{"formula": "Sn2GeSiO8", "sg": "C2/m", "xc": "PET-MAD-S 1.6 (machine-learned potential)", "K_0 [GPa]": 236}
{"formula": "ordered GaTe₀.₂₅Se₀.₇₅", "sg": "P3m1", "xc": "PBE+D3(BJ)", "K_0 [GPa]": 30}
{"formula": "SrSnS₂", "sg": "P2₁/c", "xc": "SevenNet-0 (machine-learned potential)", "K_0 [GPa]": 29}
{"formula": "VRuSi", "sg": "F4̄3m", "xc": "DFT (PBE)", "K_0 [GPa]": 182}
{"formula": "TaAs (tantalum arsenide)", "sg": "Fm3̄m", "xc": "DFT (PBEsol)", "K_0 [GPa]": 170}
{"formula": "Ta₄WN₅", "sg": "P6̄m2", "xc": "PET-OMat-S (machine-learned potential)", "K_0 [GPa]": 343}
{"formula": "BiSbSe₂Te", "sg": "R3m", "xc": "PET-OMAD-S+D3(BJ) (machine-learned potential)", "K_0 [GPa]": 48, "observed": "BiSbSe2Te (alloy, R-3m): bulk modulus = 46.5 GPa (high-pressure X-ray diffraction)"}
{"formula": "Sn₂GeSiO₆", "sg": "R3", "xc": "MACE-MPA-0 (machine-learned potential)", "K_0 [GPa]": 49}
{"formula": "ZrGeO4", "sg": "I41/a", "xc": "PET-MAD-S 1.6 (machine-learned potential)", "K_0 [GPa]": 220, "observed": "bulk modulus = 238 GPa"}
{"formula": "W3Mo2N5", "sg": "Amm2", "xc": "PET-OMat-S (machine-learned potential)", "K_0 [GPa]": 356}
{"formula": "CdZnGa₄O₈", "sg": "C2/m", "xc": "GFN1-xTB (tight binding)", "K_0 [GPa]": 97}
{"formula": "InTe (indium monotelluride)", "sg": "R3m", "xc": "PBE+D3", "K_0 [GPa]": 22, "observed": "InTe (I4/mcm): bulk modulus = 28.7 GPa (high-pressure diffraction)"}
{"formula": "ordered Cd₀.₈Hg₀.₂Te", "sg": "R3m", "xc": "DFT (PBEsol)", "K_0 [GPa]": 42}
{"formula": "rock-salt indium(III) phosphide", "xc": "PET-MAD-S 1.6 (machine-learned potential)", "K_0 [GPa]": 78, "observed": "bulk modulus = 130 GPa (NaCl, high-pressure phase, extrapolated to zero pressure, ADXD)"}
{"formula": "BaZrO₂Se", "sg": "P4/mmm", "xc": "DFT (PBEsol)", "K_0 [GPa]": 108}
{"formula": "rutile magnesium fluoride", "xc": "DFT (PBEsol)", "K_0 [GPa]": 101, "observed": "bulk modulus = 101.6 GPa (rutile, isothermal, ultrasonic)"}
{"formula": "Fe₂Pt₃Ni₃", "sg": "P4̄m2", "xc": "PET-OMat-S (machine-learned potential)", "K_0 [GPa]": 115}
{"formula": "TiSn₂SiO₈", "sg": "P1̄", "xc": "MACE-MPA-0 (machine-learned potential)", "K_0 [GPa]": 199}
{"formula": "Ga3P2Sb", "sg": "I-4m2", "case": "on the lattice of Ga3As2Sb", "xc": "DFT (PBEsol)", "K_0 [GPa]": 47}
{"formula": "Cd2V2O7", "sg": "Fd-3m", "xc": "PET-OMat-S+D3(BJ) (machine-learned potential)", "K_0 [GPa]": 173}
{"formula": "In₃P₂Sb", "sg": "I4̄m2", "xc": "WC", "K_0 [GPa]": 57}
{"formula": "BaTiO₃ (barium titanium oxide)", "sg": "Cmcm", "case": "at a pressure of 4 GPa", "xc": "DFT (PBEsol)", "K_0 [GPa]": 174, "observed": "BaTiO3 (tetragonal, P4mm) at ambient pressure: bulk modulus = 177 GPa (293 K, polycrystal average from single-crystal data)"}
{"formula": "TlNiSb₂", "sg": "P4̄m2", "xc": "DFT (PBEsol)", "K_0 [GPa]": 47}
{"formula": "Mn (manganese metal)", "sg": "Fm3̄m", "xc": "DFT (PBE)", "K_0 [GPa]": 284, "observed": "Mn (α, I-43m): bulk modulus = 120 GPa"}
{"formula": "hexagonal tungstic oxide", "sg": "P6/mmm", "xc": "revPBE", "K_0 [GPa]": 171, "observed": "WO3 (P21/c): bulk modulus = 27 GPa"}
{"formula": "ordered Ga₀.₂Al₀.₈P", "sg": "Imm2", "xc": "GFN1-xTB (tight binding)", "K_0 [GPa]": 67}
{"formula": "PtCo2NiSi4", "sg": "Pm", "xc": "MACE-MPA-0 (machine-learned potential)", "K_0 [GPa]": 182}
{"formula": "GaP (gallium(III) phosphide)", "sg": "F4̄3m", "case": "keeping the GaAs lattice", "xc": "PET-OMat-S+D3(BJ) (machine-learned potential)", "K_0 [GPa]": 43, "observed": "unstrained GaP (cubic, F-43m): bulk modulus = 89 GPa"}
{"formula": "Ba₂AsTaO₆", "sg": "Fm3̄m", "xc": "MACE-MPA-0 (machine-learned potential)", "K_0 [GPa]": 140}
{"formula": "InGaAlAs₃", "sg": "P3m1", "xc": "DFT (PBEsol)", "K_0 [GPa]": 64}
{"formula": "Fe₃CoPt₄Ag₄", "sg": "Pmm2", "xc": "EAM (force field)", "K_0 [GPa]": 188}
{"formula": "ordered Ga₀.₅Al₀.₅N", "sg": "P3m1", "case": "keeping the InAlN₂ lattice", "xc": "DFT (PBE)", "K_0 [GPa]": 81}